Simulation summary

formula & space group & case & theory & remark & result & lab value \\
\hline
rock-salt HfN & Fm$\bar{3}$m & point defect Zn$_{\mathrm{Hf}}$, sublattice concentration 1/16 & MACE-MPA-0 (machine-learned potential) & - & substitution energy E$_{sub}$ 3.42 eV & - \\
Ga$_8$Cu$_4$Y & C2/m & - & DFT-LDA & - & DOS within ~0.4 eV of E$_F$ 0.291 states/eV per atom & - \\
Ba2TaAs3 & Cmcm & (100) surface, 6.4 Å film & GGA-PBEsol & - & surface formation energy 0.61 J/m^2 & - \\
Ba3CaRu2O9 & P63/mmc & - & HSE & not the ground state & unit-cell parameter a 5.901 Å; unit-cell edge length c 14.27 Å & a = 5.9, c = 14.57 Å (diffraction) \\
CuBa & R$\bar{3}$m & point defect O$_{\mathrm{i}}^{0}$, 28-atom supercell, Ba-rich conditions & GGA-PBEsol & - & formation enthalpy -4.39 eV & - \\
211 MAX phase AlTi$_2$C & - & point defect Ag$_{\mathrm{Al}}$, sublattice concentration 1/8 & HSE & - & DOS within ~0.4 eV of E$_F$ 0.332 states/eV per atom & - \\
K2MgH3F & Immm & (100) surface, 9.9 Å film & r²SCAN & - & E$_{vac}$ − E$_{CBM}$ 0.54 eV & - \\
Hf4NbCN4 & R3m & neutral Hf vacancy (site 4 of 4), 30-atom cell & r²SCAN & - & average outward breathing displacement of the defect's nearest neighbours 0.080 Å; maximum host-atom displacement 0.091 Å & - \\
Mn$_2$La$_3$Sb$_3$O$_{14}$ & R$\bar{3}$m & - & HSE & - & calculated largest spacing between adjacent energy levels near the Fermi level 2.535 eV; calculated energy separation between the highest filled and lowest empty states 2.535 eV; largest on-site spin moment 4.462 Bohr magnetons & - \\
InZn$_2$NaS$_4$ & Cm & - & MACE-MPA-0 (machine-learned potential) & - & incompressibility 44 GPa & - \\
Sn$_3$Pb$_4$S$_7$ & Imm2 & point defect Sn$_{\mathrm{S}}^{0}$ (site 3 of 7), 28-atom supercell, referenced to the pure elements & HSE & doubtful: it includes the strain energy of another functional's geometry & formation enthalpy 2.77 eV & - \\
Sr2Pt3Zn4In & C222 & - & r²SCAN & - & unit-cell parameter a 5.945 Å; unit cell dimension b 5.978 Å; unit-cell edge length c 11.40 Å & - \\
Zr2Pt3S5Se5 & P3m1 & neutral Se vacancy (site 5 of 5), 45-atom cell & r2SCAN+D3(BJ) & - & average outward breathing displacement of the defect's nearest neighbours 0.298 Å; maximum host-atom displacement 0.327 Å & - \\
(001)-oriented NbTaSc$_2$Ge$_2$ surface & P$\bar{4}$m2 & slab thickness = 14.7 Å & r2SCAN+SOC & - & calculated band gap 0.00 eV & - \\
PbSn$_2$GeSeTe$_3$ & Pm & - & PBE0 & doubtful: it includes the strain energy of another functional's geometry & excess enthalpy over a mechanical mixture of R3m Sn$_2$Ge$_2$SeTe$_3$ and R3m Sn$_2$Pb$_2$SeTe$_3$ -1.722 meV/atom & - \\
TiS$_2$ & C2/m & 2D sheet, 3-layer stack & r²SCAN & - & E$_{vac}$ − E$_{VBM}$ 6.05 eV & - \\
orthorhombic PbO & - & - & r2SCAN+rVV10 & - & calculated band gap 2.40 eV & band gap 2.8 eV (massicot) \\
half-Heusler BiAuCa & - & point defect Lu$_{\mathrm{Ca}}$, sublattice concentration 1/8 & DFT-LDA & - & DOS within ~0.4 eV of E$_F$ 0.245 states/eV per atom & - \\
scheelite-type ZrSiO$_4$ & - & point defect Ga$_{\mathrm{Si}}$, sublattice concentration 1/10 & r²SCAN & - & substitution energy E$_{sub}$ 5.05 eV & - \\
Bi$_5$SbS$_3$Te$_6$ & - & point defect V$_{\mathrm{S}}^{0}$ (site 1 of 3) in a sheet, cell size N$_{atoms}$ = 30 & r2SCAN+D3(BJ)-ATM & doubtful: the cells may differ in a second way, such as a distortion that only some of them made, so their differences needn't come from the stated change & calculated largest spacing between adjacent energy levels near the Fermi level 0.900 eV; calculated energy separation between the highest filled and lowest empty states 0.900 eV & - \\
Ca$_2$SCl$_2$ & R$\bar{3}$m & 2D sheet, number of layers: 1 & HSE06+D3 & - & energy of cleavage 0.15 J/m^2 & - \\
D022 InPd$_3$ & - & point defect Cu$_{\mathrm{Pd}}$ (site 1 of 2), sublattice concentration 1/24 & MACE-MPA-0 (machine-learned potential) & - & substitution energy E$_{sub}$ 0.16 eV & - \\
(010)-oriented Mo$_2$VNbB$_4$ surface & Amm2 & slab thickness = 4.7 Å & HSE & doubtful: it includes the strain energy of another functional's geometry & surface formation energy 4.24 J/m^2 & - \\
(110)-oriented GaInNAs surface & Pmc2$_1$ & slab thickness = 13.2 Å & r2SCAN+D4 & - & E$_{vac}$ − E$_{VBM}$ 5.31 eV & - \\